First-principles data

Compound & Space group & Case & Functional & Remark & Result & measured \\
\hline
RbTaF6 & Fm-3m & - & DFT (PBEsol) & - & static ε_r 4 & - \\
Zr3Pt6Fe2Co & C2/m, #12 & - & PBEsol+SOC & - & electronic density of states near the Fermi level (within about 0.4 eV) 0.626 states/eV per atom; max. atomic spin moment m_s 2.103 μB; largest magnitude of the atomic orbital moment μ_L 0.052 μB & - \\
Fe2Ga2S5 & P-3m1, #164 & +2.4% uniaxial strain along [11-20] & rVV10 & not the ground state & electronic density of states near the Fermi level (within about 0.2 eV) 0.698 states/eV per atom; spin polarization near the Fermi level -55.62 %; max. atomic spin moment m_s 3.171 μB; energy relative to the unstrained structure 1.620 meV/atom; uniaxial stress (+ tensile, − compressive) 1.305 GPa & - \\
HfZrO4 & P21/m & on the lattice of HfTiO4 & DFT (PBEsol) & - & average nearest-neighbor distance 1.964 Å; mean bond length between the Zr site and its 5 nearest neighbours 2.021 Å & - \\
Ag2Cu5 & I4/mmm, #139 & - & r2SCAN meta-GGA & without LO-TO splitting & maximum zone-center phonon frequency (no LO-TO splitting) 240 cm-1 & - \\
alpha-Zn2V2O7 & C2/c & +2% biaxial strain in the (001) plane & r2SCAN meta-GGA & - & static ε_r 10 & unstrained Zn2V2O7 (C2/c): static permittivity 9.67 (polycrystal, microwave dielectric measurement) \\
KPbSb & P63mc, #186 & - & LDA (VWN) & doubtful: the gap is so narrow that the bands may be inverted & electron effective mass 0.23 m_0 & - \\
W3Ge2Si4 & C222, #21 & - & r2SCAN meta-GGA & - & E_f -0.1 eV atom⁻¹ & - \\
SrZnSn3 & I4mm, #107 & - & rev-vdW-DF2 & - & electronic density of states near the Fermi level (within about 0.2 eV) 0.411 states/eV per atom & - \\
K2PbBiSb & Ima2 & - & HISS & - & calculated band gap E_g 0.5 eV & - \\
Ga2AlBN4 & P3m1 & - & PET-OMat-S (machine-learned potential) & - & G_VRH 57.53 GPa; VRH-averaged elastic modulus E 157.4 GPa; elastic tensor component C11 264.2 GPa; elastic tensor component C12 201.8 GPa; elastic tensor component C13 102.9 GPa; elastic tensor component C33 456.6 GPa & - \\
Pt7Ni2 & P-31m, #162 & - & EV93 & - & magnetic moment per atom 0.4 μB per atom & - \\
InAg4Sn & C2/m, #12 & - & PBEsol+SOC & - & electronic density of states near the Fermi level (within about 0.2 eV) 0.296 states/eV per atom & - \\
YGa2AlAs4 & I-42m, #121 & - & HSE06 hybrid DFT & - & softest optical mode frequency at q = 0 (negative if unstable) 65.12 cm-1 & - \\
ordered Sn0.25Ge1.75C & P3m1, #156 & - & MS-B86bl & - & electronic density of states near the Fermi level (within about 0.4 eV) 0.144 states/eV per atom & - \\
MgGe2O5 & Cmcm, #63 & - & SevenNet-l3i5 (machine-learned potential) & - & E_f -1.9 eV atom⁻¹ & - \\
MgLu2GeO6 & R3, #146 & -1.2% biaxial strain in the (0001) plane & r2SCAN meta-GGA & - & softest optical mode frequency at q = 0 (negative if unstable) 128.3 cm-1; average high-frequency dielectric constant 3.831; long-wavelength index of refraction (isotropic average) 1.957; refractive index difference n_e − n_o -0.035 & - \\
HfZrGe2O8 & I-4m2 & - & HSE06+BSE & - & index of refraction n at a wavelength of 589 nm accounting for electron-hole attraction 2.079 & - \\
BaLuO6I & P312 & +3% biaxial strain in the (0001) plane & r2SCAN meta-GGA & without LO-TO splitting & maximum zone-center phonon frequency (no LO-TO splitting) 671 cm-1 & - \\
TiMoS3Te & P3m1 & - & HISS & - & max. atomic spin moment m_s 0.025 μB & - \\
TiCoAl2 & P4/mmm & - & EAM (force field) & - & volume 15 Å^3/atom & - \\
CaSn2Bi & P4/mmm & - & MACE-MPA-0 (machine-learned potential) & - & volume 29 Å^3/atom & - \\
rhombohedral Se & R-3, #148 & at 2 GPa & rVV10 & - & calculated band gap E_g 0.8 eV & Se (rhombohedral (Se6 rings), R-3) at ambient pressure: band gap 1.9 eV \\
WV2 & Fd-3m, #227 & - & DFT (PBEsol) & without LO-TO splitting & maximum zone-center phonon frequency (no LO-TO splitting) 459 cm-1 & - \\